trigonal Sc2LiNaS4 [#156] | r2SCAN | average electron effective mass 0.87 m_e
alpha-tetrathiafulvalene (C6H4S4) [P21/c], at 2 GPa | r2SCAN+D3(BJ) | volume 12.2 Å³ per atom [measured: C6H4S4 (P21/c) at ambient pressure: volume = 13.85 Å³/atom (98 K, diffraction)]
hexagonal Ti3Hf3Ge2Si [#189] | PBEsol | volume 17.1 Å³ per atom
BiGaWO6 [P312] | HSE06 | ρ 8.104 g/cm^3 | cell parameter a 5.155 Å | c 4.974 Å
tetragonal MoV2Si2 [#127] | PET-OMat-S (machine-learned potential) | lowest optical phonon frequency at Γ (imaginary shown as negative) 115.5 cm-1
cubic ZnCo2Fe [#225] | BEEF-vdW | magnetic moment 1.25 μ_B/atom
CsRbIn2Br4 [C2], C2 order with 67% unlike pairs | r2SCAN | ρ 3.945 g/cm^3 | average nearest-neighbour interatomic distance 3.089 Å | cell parameter a 23.84 Å | lattice parameter b 9.356 Å | c 8.731 Å | β (conventional cell) 95.59 deg
tetragonal Al2NiFe [#123] | PBEsol+SOC | electronic density of states near the Fermi level (within about 0.2 eV) 0.570 states/eV per atom
tetragonal GaLiS2 [#122] | PBEsol | volume 20.1 Å³ per atom [measured: GaLiS2 (Pna21): volume = 20.01 Å³/atom (diffraction)]
monoclinic C4H10F4GeS2 [#14], under an applied pressure of 4.5 GPa | HSE06+D3(BJ) | calculated direct gap Eg,dir 6.076 eV
Ca3NdPd4 [P4/mmm] | PBEsol | ρ 6.745 g/cm^3 | average nearest-neighbour interatomic distance 3.003 Å | cell parameter a 3.487 Å | c 13.97 Å | avg. NN distance at the Nd site (8 neighbors) 3.001 Å
orthorhombic Ge2H6O2S [#63], -0.75% [010] uniaxial strain | rVV10 (remark: doubtful) | harmonic mean of the directional hole effective masses 1.182 m_e
tetragonal Co2B [#140], biaxial ε∥ = -1.2%, (001) plane | LDA | magnetic moment 0.52 μ_B/atom [measured: unstrained Co2B (Al2Cu type, I4/mcm): saturation moment per atom = 0.507 μB (bulk magnetic measurements)]
GaBr2I [P63/mmc] | r2SCAN+rVV10 | calculated direct gap Eg,dir 1.419 eV
monoclinic Ga4InCu2 [#12] | r2SCAN | d_min(Ga–first shell) 2.481 Å | distance from gallium to the furthest atom in its first coordination sphere 3.106 Å
cubic VNbBr6 [#225] | LDA+U | volume 33.0 Å³ per atom
hexagonal Au3Fe2Ge [#194], with the lattice vectors of Fe2Cu3Ge | r2SCAN | magnetic moment 0.94 μ_B/atom
monoclinic ZrBaO3 [#11] | PET-OMAD-S (machine-learned potential) | volume 21.6 Å³ per atom [measured: ZrBaO3 (Pm-3m): volume = 14.73 Å³/atom (diffraction)]
monoclinic Nb2PtS6 [#12], under an applied pressure of 2 GPa | optPBE-vdW | electronic density of states near the Fermi level (within about 0.2 eV) 0.175 states/eV per atom
Hf2MoGa2 [P4/mbm] | PBEsol | electronic density of states near the Fermi level (within about 0.2 eV) 0.560 states/eV per atom
CrB-type WB, +1.6% [010] uniaxial strain | LDA | electronic density of states near the Fermi level (within about 0.2 eV) 0.420 states/eV per atom | mean carrier speed at the Fermi energy 6.453 10⁵ m/s
KSnTa2O6 [Fm-3m] | PBEsol | electronic density of states near the Fermi level (within about 0.2 eV) 0.269 states/eV per atom | isotropic shear modulus μ (Hill approximation) 82.42 GPa | E_VRH 218.2 GPa | elastic stiffness constant C11 420.0 GPa | elastic stiffness constant C12 99.60 GPa | elastic stiffness constant C44 51.03 GPa
monoclinic C6FI2N3O6 [#5] | HSE06+D3 | volume 17.1 Å³ per atom
rhombohedral Co6Mo7 [#166] | MS-PBEl | calculated bandgap 0.00 eV